Calculated properties

trigonal Al₃InP₃Sb (No. 156), lattice parameters set to GaAl₃P₃Sb values
functional: DFT-PBEsol
computed band gap: 0.2 eV

tetragonal SnSc₂ZnN₄ (No. 82), lattice parameters set to ZnAl₂SnN₄ values
functional: hybrid DFT (HSE06)
computed smallest direct gap: 4.306 eV

triclinic GaAlZn₃CdNa₂Se₈ (No. 1)
functional: hybrid DFT (HSE06)
computed smallest direct gap: 2.490 eV
hole mass (harmonic mean over directions): 0.505 m_e

rhombohedral Zn₃Mg₂S₃Te₂ (No. 160)
functional: PET-OMAD-S (machine-learned potential)
lowest optical phonon at the zone centre (negative if imaginary): 24.54 cm⁻¹
mean lattice thermal conductivity at 300 K: 5.252 W/(m K)
lattice thermal conductivity across the c axis at 300 K: 6.399 W/(m K)
lattice thermal conductivity along the c axis at 300 K: 2.957 W/(m K)
mean lattice thermal conductivity at 300 K with a single isotope of each element: 5.426 W/(m K)

B19 RhMo
functional: DFT-PBEsol
transverse speed of sound in a polycrystal: 3.613 km/s
elastic Debye temperature: 494.2 K

tetragonal CoFe₂Si (No. 119)
functional: DFT (r2SCAN)
lattice constant a: 3.936 Å
lattice constant c: 5.565 Å
density: 7.654 g/cm³
mean distance to the nearest neighbour: 2.410 Å
mean distance from Co to its 8 nearest neighbours: 2.410 Å

orthorhombic Al₄GaPAs₄ (No. 44), at 1.5 gigapascals
functional: DFT (r2SCAN)
volume: 22 Å³/atom

trigonal Pb₇Ge₉ (No. 156)
functional: DFT (r2SCAN)
density of states within about 0.4 eV of the Fermi level: 0.244 states/eV per atom

moissanite-6H (silicon carbide), +3% (112̄0) biaxial strain, out-of-plane dimension fixed
functional: SevenNet-0 (machine-learned potential)
energy relative to the unstrained cell: 27.67 meV/atom
mean in-plane stress, positive in tension: 13.38 GPa

tetragonal Zn₂CuCd (No. 123), lattice parameters set to AgCuZn₂ values
functional: AM05
remark: doubtful
mean Fermi velocity: 14.34 10⁵ m/s

FeSnF6 (R-3)
functional: DFT (r2SCAN)
density of states within about 0.2 eV of the Fermi level: 0.634 states/eV per atom
spin polarisation near the Fermi level: -98.18 %
largest spin moment on one atom: 3.627 μB

tetragonal InSrN (No. 129)
functional: DFT (r2SCAN)
density: 5.746 g/cm³
mean distance to the nearest neighbour: 2.229 Å
lattice constant a: 3.885 Å
lattice constant c: 8.289 Å
mean distance from the In site to its first shell of neighbours: 2.070 Å

SrPt3Ga4 (P4/mmm)
functional: hybrid DFT (HSE06)
density of states within about 0.2 eV of the Fermi level: 0.362 states/eV per atom
shear modulus (Hill average): 17.64 GPa
Young's modulus (Hill average): 49.94 GPa
elastic constant C11: 127.6 GPa
elastic constant C12: 64.00 GPa
elastic constant C13: 101.1 GPa

monoclinic TiZrZnMgN₄ (No. 10)
functional: DFT (LDA)
mean electron effective mass: 0.47 m_e

Hf2C (P-31m)
functional: WC
density of states within about 0.2 eV of the Fermi level: 0.854 states/eV per atom

trigonal GaInLa (No. 156)
functional: DFT-PBEsol
elastic Debye temperature: 266.8 K

orthorhombic BiLi₄RbCsSb (No. 25)
functional: DFT (r2SCAN)
lowest optical phonon at the zone centre (negative if imaginary): 36.60 cm⁻¹

orthorhombic ZnCu₂SiS₂Se₂ (No. 42)
functional: hybrid DFT (HSE06)
longest distance from Si to its first shell of neighbours: 2.282 Å

tetragonal SnAlY₆ (No. 123)
functional: DFT-PBEsol
phonon-limited resistivity at 300 K: 60 μΩ cm

monoclinic RuWNbC₃ (No. 8)
functional: WC
remark: doubtful: it includes the strain energy of another functional's geometry
formation energy: -0.1 eV/atom

rhombohedral Cd₄MgS₂Se₃ (No. 160)
functional: DFT-PBEsol
volume: 26 Å³/atom

monoclinic ordered InBr₀.₂₅Cl₀.₇₅ (No. 8)
functional: SevenNet-l3i5 (machine-learned potential)
highest zone-centre vibration of the computed cell: 115.8 cm⁻¹
energy of mixing from InCl and InBr in the Cmcm structure: 1.912 meV/atom

orthorhombic ZnBeSe₂ (No. 33), at 1.5 gigapascals
functional: DFT (r2SCAN)
longest distance from Be to its first shell of neighbours: 2.237 Å
change in volume: -1.983 %

tetragonal Cu₄PtIrMg₂ (No. 139)
functional: DFT-PBEsol
elastic constant C33: 211.2 GPa
elastic constant C44: 103.6 GPa
Poisson's ratio (Hill average): 0.307
longitudinal speed of sound in a polycrystal: 4.799 km/s
transverse speed of sound in a polycrystal: 2.531 km/s
elastic Debye temperature: 355.8 K

tetragonal CuFr₅O₂Po (No. 123)
functional: hybrid DFT (HSE06)
computed smallest direct gap: 1.314 eV

rhombohedral PbGeSeTe (No. 160)
functional: revPBE0
computed band gap: 1.4 eV

rutile VO2 (P42/mnm), at 5 GPa
functional: r2SCAN+SOC
net magnetic moment: 0.3 μB/atom

tetragonal Al₅Co (No. 140)
functional: r2SCAN+rVV10
density of states within about 0.4 eV of the Fermi level: 0.289 states/eV per atom

ThSi2-type yttrium disilicide
functional: r2SCAN-L
volume: 19 Å³/atom
measured: YSi2 (P6/mmm): volume = 17.71 Å³/atom (diffraction)

trigonal V₆N (No. 162)
functional: DFT (LDA)
density of states within about 0.2 eV of the Fermi level: 1.378 states/eV per atom

tetragonal GaMg₂AgSe₄ (No. 121)
functional: PET-OMAD-S (machine-learned potential)
elastic constant C44: 20.82 GPa
Poisson's ratio (Hill average): 0.355
longitudinal speed of sound in a polycrystal: 4.027 km/s
transverse speed of sound in a polycrystal: 1.911 km/s
elastic Debye temperature: 218.3 K

orthorhombic ZnSn₃O₄ (No. 38)
functional: MACE-MPA-0+D3(BJ) (machine-learned potential)
lowest optical phonon at the zone centre (negative if imaginary): 54.72 cm⁻¹